{"formula": "(100)-oriented AlCoLu surface", "sg": "No. 38", "xc": "r2SCAN meta-GGA", "DFT-r2SCAN adsorption energy of atomic carbon [eV]": 1.868, "E_ads of CH₃ (r2SCAN) [eV]": 0.65, "E_ads(C) − E_ads(CH₃) (r²SCAN) [eV]": 1.22}
{"formula": "Cu₁₆MgS₃₂Si₈Zn₇", "sg": "No. 8", "xc": "r²SCANh", "D_calc [g/cm^3]": 3.95, "energy relative to competing phases [meV atom⁻¹]": 3}
{"formula": "Tb2GaSe", "sg": "Cmcm", "xc": "HSE06 hybrid DFT", "remark": "4f levels left out", "theoretical E_gap [eV]": 0.0}
{"formula": "MoO₅Zr", "sg": "No. 15", "case": "interstitial magnesium (Mgᵢ)", "xc": "the study of a defect (r²SCAN, against HSE06's band edges, with one trapped carrier's self-interaction removed)", "mid-gap defect formation energy in the most favourable chemical-potential limit [eV]": -0.83, "interstitial formation energy at mid-gap (elemental reference) [eV]": -5.94}
{"formula": "(010)-oriented Ba₄O₁₀Ru₃ surface", "sg": "No. 64", "xc": "r2SCAN meta-GGA", "remark": "on (010), next to Ba and O", "E_ads(dissociated H₂, adjacent fragments, r2SCAN) [eV]": 0.29}
{"formula": "Ag₁₆Ca₇InTe₁₆", "sg": "No. 164", "xc": "HSEsol", "enthalpy of formation [eV atom⁻¹]": -0.7}
{"formula": "B₂Co₂Mg", "sg": "No. 139", "case": "no spin", "xc": "r2SCAN meta-GGA", "rigidity modulus [GPa]": 117, "Young's modulus of elasticity [GPa]": 292}
{"formula": "BiO₂", "sg": "No. 15", "xc": "G0W0 from r²SCAN", "theoretical G0W0 band gap [eV]": 2.15, "observed": "optical gap = 2.0 eV (at an unstated temperature)"}
{"formula": "Ca₄₈Ge₇O₆₄Sn", "sg": "No. 225", "xc": "a learned potential, harmonic, on a structure that the potential relaxed and DFT didn't", "lowest Γ-point optical phonon frequency from a machine-learned potential (negative if imaginary) [cm^-1]": 108, "ω_max(Γ) (MLIP, no LO-TO splitting) [cm^-1]": 594, "lowest phonon frequency at cell-doubling wavevectors from a machine-learning potential (negative if imaginary) [cm^-1]": 77, "largest imaginary phonon frequency from a machine-learning potential (given as negative, 0 if none) [cm^-1]": 0, "phonon ω_max (MLIP) [cm^-1]": 632, "average phonon frequency from a machine-learning interatomic potential [cm^-1]": 331}
{"formula": "Al₄CdSb₄Te", "sg": "No. 160", "xc": "HSE06 hybrid DFT", "theoretical E_g^dir [eV]": 1.82, "theoretical E_g^SOC [eV]": 1.59}
{"formula": "Cu₂GeTe₃", "sg": "No. 44", "xc": "r2SCAN meta-GGA", "D_calc [g/cm^3]": 6.02, "energy relative to competing phases [meV atom⁻¹]": 12, "cohesion energy [eV atom⁻¹]": 3.20, "DOS(E_F) [per eV per atom]": 0.16, "observed": "Cu2GeTe3 (phase not stated): density = 5.92 g/cm³"}
{"formula": "(310)-oriented Au₂GeSSe₂ surface", "sg": "No. 36", "xc": "r²SCAN+rVV10", "remark": "perhaps lowered by a distortion", "E_surf [J/m^2]": 0.2}